DFT results

Compound & Space group & Method & Remark & Result & experiment \\
\hline
Be₂Li₂PAs & P4mm & HSE06 hybrid DFT & - & V/N 13.5 Å³ per atom & - \\
gallium mononitride & R3m & r2SCAN+D4 & without LO-TO splitting & maximum zone-center phonon frequency (no LO-TO splitting) 732 cm^-1 & GaN (F-43m): highest zone-centre phonon = 552 cm⁻¹ \\
HgMn₂Mg₃S₆ & P3m1 & mTASK & not the ground state & maximum site-projected spin moment 4.611 μ_B & - \\
CsScTe2 & C2/c & PET-OMAD-S (machine-learned potential) & - & ΔHf -1.13 eV atom⁻¹ & - \\